{"formula": "Ti2MoAlC2", "sg": "P3m1", "xc": "WC", "DOS within ~0.4 eV of E_F [states/eV per atom]": 0.383}
{"formula": "LiAsSe2", "sg": "R3m", "measured": "LiAsSe2 (Cc): volume = 21.74 Å³/atom (100 K, diffraction)", "xc": "hybrid DFT (HSE06)", "mean atomic volume [A^3/atom]": 21}
{"formula": "Sn3ZrS7Te", "sg": "P3m1", "xc": "r2SCAN+D3(BJ)", "remark": "without LO-TO splitting", "maximum zone-center phonon frequency (no LO-TO splitting) [cm-1]": 354}
{"formula": "CoIrAg", "sg": "I4mm", "xc": "DFT (PBEsol)", "elastic stiffness coefficient c12 [GPa]": 86.16, "elastic stiffness coefficient c13 [GPa]": 159.7, "elastic stiffness coefficient c33 [GPa]": 252.6, "elastic stiffness coefficient c44 [GPa]": 98.95, "max. atomic spin moment m_s [μ_B]": 1.422, "Poisson's ratio (Voigt–Reuss–Hill average)": 0.307}
{"formula": "Ba3OSe2", "sg": "P-3m1", "xc": "DFT (PBEsol)", "lowest zone-center optical phonon frequency (negative if imaginary) [cm-1]": 43.79, "one-third of the trace of the high-frequency dielectric tensor": 5.475, "zero-frequency electronic refractive index (directional average)": 2.340}
{"formula": "YLuNb2O8", "sg": "C2", "xc": "hybrid DFT (HSE06)", "crystal density [g/cm^3]": 6.631, "mean nearest-neighbor separation [Å]": 1.940, "a-axis lattice constant [Å]": 7.011, "unit-cell parameter b [Å]": 10.92, "c [Å]": 5.055, "β (conventional cell) [degrees]": 131.6}
{"formula": "LaPdSi", "sg": "P-6m2", "xc": "r2SCAN+SOC", "mean atomic volume [A^3/atom]": 23}
{"formula": "WIr2In", "sg": "P4/mmm", "xc": "DFT (PBEsol)", "elastic stiffness coefficient c13 [GPa]": 173.7, "elastic stiffness coefficient c33 [GPa]": 372.1, "elastic stiffness coefficient c44 [GPa]": 102.8, "Drude plasma energy ħω_p averaged over directions [eV]": 6.451, "in-plane Drude plasma frequency [eV]": 6.375, "unscreened plasma frequency along c [eV]": 6.602}
{"formula": "RbKScF5", "sg": "Pmmm", "xc": "DFT (r2SCAN)", "lowest zone-center optical phonon frequency (negative if imaginary) [cm-1]": 26.29, "one-third of the trace of the high-frequency dielectric tensor": 1.921, "zero-frequency electronic refractive index (directional average)": 1.386}
{"formula": "ZnLaAg2", "sg": "R-3m", "case": "fixed MgLaAg2 cell", "xc": "DFT (r2SCAN)", "DOS within ~0.2 eV of E_F [states/eV per atom]": 0.761, "average Fermi velocity [10⁵ m/s]": 4.872}
{"formula": "Zn3S2Se", "sg": "I-4m2", "case": "ε_biax = -1% in the (100) plane", "xc": "BLYP+D3(BJ)", "mean atomic volume [A^3/atom]": 21}
{"formula": "C2Cl4S2", "sg": "P21/c", "case": "at 1.5 GPa", "xc": "r2SCAN+D3(BJ)", "lowest zone-center optical phonon frequency (negative if imaginary) [cm-1]": 33.85}